* RbNaLi2Te2 in P4mm: r²SCAN+D3(BJ) computed lowest direct bandgap 2.506 eV
* alpha-PbO2-type GeO2, -0.75% biaxial strain in the (001) plane: HSE06 computed lowest direct bandgap 4.137 eV [observed: unstrained GeO2 (rutile, P42/mnm): band gap 4.68 eV]
* TeO2 in Fdd2: TASK computed lowest direct bandgap 5.261 eV [observed: TeO2 (alpha-TeO2 (paratellurite), P41212): smallest direct gap 3.79 eV (powder, diffuse reflectance spectroscopy)]
* Mg3Zn2Se2Te3 in R3m, +3% biaxial strain in the (10-10) plane, other dimensions held: BLYP computed lowest direct bandgap 0.549 eV